| compound | symmetry | case | theory | remark | result | lab value |
|---|---|---|---|---|---|---|
| rhombohedral Ta2Fe3Ni | R-3m | spins 120° order | PBEsol | doubtful | density of states within about 0.2 eV of the Fermi level 1.588 states/eV per atom | - |
| orthorhombic CoPt2Cu2Al | Fmm2 | at 6 GPa | LDA | - | density of states within about 0.2 eV of the Fermi level 0.817 states/eV per atom; spin polarisation near the Fermi level -24.78 %; largest spin moment on one atom 0.821 μB | - |
| monoclinic Bi6S2Te7 | C2/m | -1.5% biaxial strain in the (100) plane | PET-MAD-S 1.6+D3(BJ) (machine-learned potential) | - | volume 32.5 Å³ per atom | - |
| Mg3Zn4Se7 | R3m | - | HSE12 | - | mean electron mass 0.17 electron masses | - |
| orthorhombic ordered In0.5Al1.5NP | Cmm2 | - | PBEsol | - | energy of formation -0.56 eV per atom | - |
| monoclinic Pd7Al3 | C2/m | -2.4% biaxial strain in the (010) plane | r²SCAN | - | lattice constant a 13.27 Å; lattice constant b 4.167 Å; lattice constant c 5.285 Å; density 9.710 g/cm³; mean distance to the nearest neighbour 2.515 Å; shortest distance from Al to its first shell of neighbours 2.490 Å | - |
| Cr8Ir | I4/mmm | +1.5% uniaxial strain along [001] | r²SCAN | - | volume 11.7 Å³ per atom | - |
| LaCuAuGa2 | I-4m2 | - | HSE06 | - | volume 20.0 Å³ per atom | - |
| orthorhombic AgNa2AsS4 | Pmn21 | - | mBJ | doubtful | hole mass (harmonic mean over directions) 1.736 m_e | - |
| tetragonal CoZn6Pd | P4/mmm | at 15 GPa | PBEsol+DMFT | - | largest lasting moment of a d shell in the paramagnet 0.232 μB; largest instantaneous moment of a d shell 1.270 μB; mass enhancement of the quasiparticles 1.256 | - |
| tetragonal FeSn5 | I4/mcm | - | PET-OMat-S (machine-learned potential) | - | bulk modulus 51 GPa | - |
| Na2LiBi3ZrS8 | C2/m | - | PBEsol | - | volume 23.5 Å³ per atom | - |
| tetragonal Mn2CoPd9 | I4/mmm | I4/mmm order with 67% unlike pairs | SevenNet-0 (machine-learned potential) | - | transverse speed of sound in a polycrystal 1.975 km/s; elastic Debye temperature 267.7 K | - |
| cubic hafnium dioxide | - | - | PET-OMat-S (machine-learned potential) | - | shear modulus (Hill average) 116.3 GPa; Young's modulus (Hill average) 301.6 GPa; elastic constant C11 559.4 GPa; elastic constant C12 91.23 GPa; elastic constant C44 69.80 GPa; Poisson's ratio (Hill average) 0.297 | HfO2 (P21/c): shear modulus = 109.2 GPa (powder, sonic resonance at room temperature); HfO2 (phase not stated): Young's modulus = 220 GPa, Poisson's ratio = 0.25 (bulk value) |
| tetragonal NbAu6Zn | P4/mmm | - | r²SCAN | - | energy of formation -0.02 eV per atom | - |
| monoclinic Hg3Zn4Te7 | Cm | - | r²SCAN | - | transverse speed of sound in a polycrystal 1.712 km/s; elastic Debye temperature 180.9 K | - |
| trigonal ordered Cd0.25Hg0.75S0.625Se0.375 | P3m1 | - | PET-OMat-S+D3(BJ) (machine-learned potential) | - | elastic constant C44 13.02 GPa; Poisson's ratio (Hill average) 0.370; longitudinal speed of sound in a polycrystal 3.220 km/s; transverse speed of sound in a polycrystal 1.463 km/s; elastic Debye temperature 163.5 K | - |
| rhombohedral HfTaV2O6 | R3 | at 10 GPa | HSE06 | - | net moment 0.10 μB per atom | - |
| rhombohedral ScCo2TaO6 | R3 | - | PET-OMat-S (machine-learned potential) | - | lowest optical phonon at the zone centre (negative if imaginary) 115.2 cm⁻¹ | - |
| cubic SiC2N4 | Pn-3m | - | BLYP | - | volume 21.5 Å³ per atom | - |
| tetragonal Ba2Ag2ZnO2Se2 | I4/mmm | - | M08-HX | - | calculated band gap 4.32 eV | - |
| tetragonal Ba2ZrO2Se2 | I4/mmm | - | HSE06 | - | elastic constant C33 84.79 GPa; elastic constant C44 25.30 GPa; Poisson's ratio (Hill average) 0.242; longitudinal speed of sound in a polycrystal 4.555 km/s; transverse speed of sound in a polycrystal 2.658 km/s; elastic Debye temperature 311.4 K | - |
| rhombohedral ordered InAs0.875Sb0.125 | R3 | - | PBEsol | - | lattice constant a 10.58 Å; lattice constant c 12.90 Å; density 6.229 g/cm³; mean distance to the nearest neighbour 2.639 Å | - |
| YPd5Se | P4/mmm | - | PBEsol | - | energy of formation -0.60 eV per atom | - |